Computed values

- ordered GeZr0.5Ti0.5O3 (Fm-3m): PBEsol effective mass of electrons 0.27 m_e
- Mn1 Te2 Zn1 (R3m): PBEsol (remark: not the ground state; doubtful: the smearing may have much effect on the result) net magnetic moment μ 1.25 Bohr magnetons per atom
- Mn3 Ni2 Si1 (Fd-3m): PBE E_f -0.18 eV/atom
- Hf2 S3 Se3 Ti1 (Cm): rev-vdW-DF2 (remark: doubtful: the gap is so narrow that the bands may be crossed or inverted) calculated minimum direct band gap 0.228 eV
- Hg2 Te3 Zn1 (Imm2): PBEsol mean atomic volume 33.0 Å³/atom
- O5 Ti1 W1 (I4mm): PBE E_f -2.40 eV/atom
- NbWSe3S, sheet, +1.6% biaxial strain in its plane: CHGNet 0.3.0 (machine-learned potential) ΔE vs. the undeformed cell 5.400 meV atom⁻¹, avg. in-plane σ_2D (tension > 0) 1.581 N/m
- AsCl3 (arsenous chloride) (P2_12_12_1), under uniaxial strain of -2% in the [001] direction: HSE06@PBE calculated minimum direct band gap 5.281 eV
- Bi1 Sb1 Te3 (R3m), at 6 GPa: PBEsol (V − V_0)/V_0 -8.402 %
- SiO2 (silicon dioxide) (C222_1), under biaxial strain of +2% in the (001) plane, other dimensions fixed: r2SCAN mean NN distance 1.608 angstrom, shortest O–neighbor distance in the first coordination shell 1.602 angstrom, first-shell O bond distance (max.) 1.614 angstrom
- NaCl-type strontium selenide: PBE Poisson's ratio (Voigt–Reuss–Hill average) 0.230, longitudinal acoustic velocity (polycrystalline average) 4.185 km s⁻¹, isotropic aggregate V_S 2.477 km s⁻¹, Debye temperature from elastic constants 259.3 K
- alpha-platinum(IV) oxide (P-3m1), under biaxial strain of +3.6% in the (0001) plane: GW (G0W0@PBE) calculated band-gap energy 2.04 eV [experimental value: PtO2 (P-3m1): band gap = 1.3 eV (film, optical)]